Calculated properties

Q: What does DFT (r2SCAN) give for the (12-32) surface of Ti11IrB24 (R-3m)?
A: The surface energy is 3.01 J/m2.

Task: estimate the DFT (PBEsol) result for C1 Ga1 Ti3 (Cmcm).
Answer: volume 13.8 Å³/atom

Task: estimate the DFT (r2SCAN) result for the (201) surface of La2MgSi2 (P4/mbm).
Answer: surface energy 1.05 J/m2

Task: estimate the the study of adsorption in HSE06 (starting from r2SCAN's structures) result for the (011) surface of SnGe3O8 (Immm).
Answer: adsorption energy of H2O by HSE06 -1.41 eV

Q: What does DFT (r2SCAN) give for Mn5 Sn7 (I4mm) (remark: the magnetic order is undecided)?
A: The largest atomic moment is 3.65 μB, the magnetisation is 0.50 T, the size of the spin polarisation at Fermi level is 17 % and the lead of parallel spins over the best other order is -59 meV per magnetic atom.

Q: What does DFT (PBEsol) give for W2 Zr1 (Fd-3m)?
A: The volume is 18.2 Å³/atom.
Experiment gives it a volume of 18.40 Å³/atom (diffraction).

Q: What does DFT (r2SCAN) give for Y8MnNi8Bi7 (F-43m)?
A: The formation energy is -0.64 eV/atom.

Task: estimate the r2SCAN+U result for the Ba2 Mn1 O6 Ti1(01-12) surface (R-3m) (on: anion).
Answer: adsorption energy of H on an anion -2.00 eV

Task: estimate the DFT (r2SCAN) result for Hf2ZrO (Cc).
Answer: volume 17.4 Å³/atom

Task: estimate the DFT (r2SCAN) result for the hexagonal Mn<sub>5</sub>Si<sub>3</sub>(11-22) surface (P6<sub>3</sub>/mcm) (slab: large).
Answer: adsorption energy of H by r2SCAN -0.58 eV, adsorption energy of S by r2SCAN -2.29 eV and adsorption energy of H less that of S by r2SCAN 1.71 eV

Task: estimate the DFT (r2SCAN) result for the Ag16 Cd8 S32 Si7 Zr1(11-1) surface (Cm) (remark: perhaps lowered by a distortion).
Answer: surface energy 0.47 J/m2

Task: estimate the the study of a defect (r2SCAN, against HSE06's band edges) result for Si-site Pd in sillenite bismuth silicon oxide.
Answer: defect's formation energy in mid-gap, under the growth that favours it 1.80 eV